Simulation summary

Task: estimate the HSE06+D3 result for trigonal AlGa7Se5S3 (P3m1) (applied [1-100]–[11-20] shear of +4.5%).
Answer: computed lowest direct bandgap 2.263 eV, total energy per atom referenced to zero strain 6.350 meV atom⁻¹ and shear stress component 1.786 GPa

Q: What does revPBE0 give for chalcopyrite ZnSiP2 (I-42d) (biaxial ε∥ = -1.6%, (110) plane)?
A: The computed lowest direct bandgap is 2.517 eV.
In the lab, unstrained ZnSiP2 (I-42d) shows a smallest direct gap of 2.96 eV (300 K, electroreflectance).

Task: estimate the DFT-HSE06 result for beta-FeSi2 (at 4 GPa).
Answer: computed lowest direct bandgap 1.815 eV and hole effective mass (harmonic mean over directions) 0.268 mₑ
As measured, FeSi2 (Cmce) at ambient pressure has a hole mass of 0.9 m_e (multi-band fit to Udono's measured conductivity). As measured, FeSi2 (β, Cmce) at ambient pressure has a smallest direct gap of 0.85 eV (298 K, optical measurements).

Q: What does GW (G0W0 from PBE) give for cubic RbF (Fm-3m) (lattice parameters set to CsF values)?
A: The computed lowest direct bandgap is 8.371 eV.
In the lab, unstrained RbF (Fm-3m) shows a band gap of 10.3 eV.

Q: What does TM give for monoclinic C16H10HgN4S4 (C2) (at 1 GPa)?
A: The computed lowest direct bandgap is 2.562 eV.

Q: What does evGW0@r²SCAN give for monoclinic Ti3SrO7 (P21/m) (uniaxial [100] strain of +2%, laterally clamped)?
A: The computed lowest direct bandgap is 5.213 eV.

Task: estimate the rMS-RPBEl result for CsScSe2 (Immm) (at 8 GPa).
Answer: computed lowest direct bandgap 1.555 eV

Q: What does DFT-HSE06 give for monoclinic UCsO3Br (P21/m) (uniaxial strain ∥ [010]: +2%)?
A: The computed lowest direct bandgap is 3.544 eV.

Q: What does evGW0@r²SCAN give for C3H5AuClN (P21/m)?
A: The computed lowest direct bandgap is 6.312 eV.

Q: What does r²SCAN+rVV10+SOC give for C10H6Te2 (P-1)?
A: The computed lowest direct bandgap is 2.321 eV.

Task: estimate the B1WC result for SrZrTi2O7 (C2) (on the lattice of CaZrTi2O7).
Answer: computed lowest direct bandgap 5.365 eV

Task: estimate the rSCAN result for KLaTi2O6 (Amm2) (started as Amm2).
Answer: computed lowest direct bandgap 2.622 eV

Task: estimate the mBJ result for monoclinic AuSr2AsO6 (C2/m) (biaxial ε∥ = +1.5%, (010) plane).
Answer: computed lowest direct bandgap 2.522 eV

Q: What does mBJ give for ScPb2TaO6 (P21/c) (at 6 GPa)?
A: The computed lowest direct bandgap is 3.642 eV.

Task: estimate the TPSSh result for tetragonal Cd4PbSe5 (I-4).
Answer: computed lowest direct bandgap 2.398 eV

Task: estimate the HISS result for C10H6O6 (C2/c) (at 1.5 GPa).
Answer: computed lowest direct bandgap 3.420 eV

Q: What does MGGAC give for C14H12N2Se4 (P-1) (at 2 GPa)?
A: The computed lowest direct bandgap is 0.883 eV.

Q: What does PBEsol+D3 give for RbLiGeF6 (P312) (+2% biaxial strain in the (11-20) plane)?
A: The computed lowest direct bandgap is 5.890 eV.

Q: What does DFT-HSE06 give for KLiTlAs (R3m)?
A: The computed lowest direct bandgap is 1.256 eV.

Q: What does HSE06+D3 give for monoclinic Ba2SOCl2 (C2) (lattice parameters set to Ca2SOCl2 values)?
A: The computed lowest direct bandgap is 3.953 eV and the hole effective mass (harmonic mean over directions) is 1.690 mₑ.

Task: estimate the HSEsol result for tetragonal Ga5PAs2Sb2 (I-4m2).
Answer: computed lowest direct bandgap 0.744 eV and hole effective mass (harmonic mean over directions) 0.115 mₑ

Q: What does CAM-B3LYP give for Cd4Hg2SeSTe4 (C222)?
A: The computed lowest direct bandgap is 3.149 eV.

Task: estimate the DFT-HSE06 result for Mg3Zn4Se7 (R3m).
Answer: computed lowest direct bandgap 2.560 eV and hole effective mass (harmonic mean over directions) 0.460 mₑ

Task: estimate the DFT-HSE06 result for MgAl2O4 spinel (Fd-3m) (-1.5% biaxial strain in the (110) plane).
Answer: computed lowest direct bandgap 7.314 eV, total energy per atom referenced to zero strain 5.913 meV atom⁻¹ and average in-plane normal stress (+ tensile, − compressive) -6.475 GPa

Task: estimate the DFT-PBEsol result for Cd2SeTe (P-4m2) (+2% uniaxial strain along [100]).
Answer: computed lowest direct bandgap 0.371 eV

Q: What does r²SCAN0 give for InGa3Tl4Se8 (P3m1)?
A: The computed lowest direct bandgap is 1.148 eV.

Q: What does PBEsol0 give for trigonal In6AsN5 (P31m)?
A: The computed lowest direct bandgap is 1.071 eV.

Q: What does DFT-HSE06 give for orthorhombic GaCa2AgS4 (Pmn21)?
A: The computed lowest direct bandgap is 3.271 eV.

Task: estimate the DFT-HSE06 result for trigonal Mg3Cd3S2Se4 (P3m1) (uniaxial strain ∥ [11-20]: -3%).
Answer: computed lowest direct bandgap 2.127 eV, hole effective mass (harmonic mean over directions) 0.516 mₑ, total energy per atom referenced to zero strain 3.929 meV atom⁻¹ and uniaxial normal stress (compression negative) -1.537 GPa

Task: estimate the GW (G0W0 from PBE) result for trigonal Zn3Cd4MgTe8 (P3m1).
Answer: computed lowest direct bandgap 1.563 eV

Q: What does evGW@r²SCAN give for pyrite-type GeN2 (Pa-3) (uniaxial [111] strain of -3%, laterally clamped)?
A: The computed lowest direct bandgap is 5.365 eV and the median energy of optical excitations is 10.99 eV.

Task: estimate the DFT-HSE06 result for Al5Ga3P6Sb2 (Cm).
Answer: computed lowest direct bandgap 1.118 eV